Benchmark for Lu3Mn3Ga2Si (P-62m)

Volume: calculated: DFT-r2SCAN 18.75 Å³/atom | experiment: 18.78 Å³/atom (diffraction)